According to SCAN, orthorhombic Ba2LiAg3In2Ge2 in Pmm2 (remark: doubtful: it includes the strain energy of another functional's geometry) has an energy of mixing from Ba2LiAg3In4 and Ba2LiAg3Ge4 in the P-4m2 structure of 5.358 meV/atom. At the SevenNet-0 (machine-learned potential) level, S_Te (site 2 of 3) in trigonal VPt3Se5Te3 in P3m1 (1 in 9) (remark: doubtful: it includes the strain energy of another functional's geometry) shows a substitution energy of 0.0 eV. According to HSE06, trigonal SrMgZnSb2O8 in P3 (remark: doubtful) has a hole mass (harmonic mean over directions) of 6.147 m_e. According to r2SCAN+D4, Sb substituting for Se (site 1 of 2) in Cu3PS2Se2 in Pmn21 (1 in 8) (remark: doubtful: the moment doesn't fit the electron count, so bands are partly filled on this k-mesh) has a calculated gap between filled and empty levels of 0.000 eV. At the PBEsol level, Ni_Ta in bcc tantalum (1 in 32) (remark: doubtful) shows a density of states within about 0.4 eV of the Fermi level of 1.201 states/eV per atom. Experimentally, KZn4P3 (R-3m) has a volume of 20.19 Å³/atom (200 K, diffraction). At the PBEsol level, rhombohedral KZn4P3 in R-3m shows a volume of 19 Å³ per atom. According to LDA, HfZrSe2Te2 in P-3m1 has a density of states within about 0.4 eV of the Fermi level of 0.241 states/eV per atom. According to r2SCAN+rVV10, V_Sb[0] (3-fold site) in rhombohedral Sb4Se3 in R-3m (28-atom cell) has a calculated gap between filled and empty levels of 0.000 eV. At the SCAN level, orthorhombic La5Bi4Sb in Immm (remark: doubtful: it includes the strain energy of another functional's geometry) shows a formation energy of -1.3 eV per atom. At the PET-OMAD-S+D3(BJ) (machine-learned potential) level, an orthorhombic ZrTiGe2O8(100) slab in Cmm2 (9.6 Å film) shows a surface energy of 1.4 J/m². At the PBEsol level, a neutral Fr vacancy in Fr2SiCl6 in Fm-3m (36-atom cell, from the pure elements) shows a formation energy of 5.3 eV. At the r2SCAN level, orthorhombic Ca2CdSbBi in Cmc2_1 shows a formation energy of -0.9 eV per atom. At the PBEsol+DMFT level, a tetragonal Y3Rh2Ag(101) slab in P4/mmm (9.7 Å film) shows a largest lasting moment of a d shell in the paramagnet of 0.062 μB, a largest instantaneous moment of a d shell of 1.204 μB and a mass enhancement of the quasiparticles of 1.041. At the vdW-DF level, C_i[0] in cubic Ti3AuH3 in Pm-3n (28-atom cell) shows a density of states within about 0.4 eV of the Fermi level of 0.551 states/eV per atom. According to PET-OMat-S (machine-learned potential), monoclinic Ca2WSeO8 in P2/c has a volume of 13 Å³ per atom. At the HSE06 level, a neutral Si vacancy (next to 1 C) in Si6CGe5 in C222 (24-atom cell, from the pure elements) (remark: doubtful: it includes the strain energy of another functional's geometry) shows a formation energy of 2.5 eV.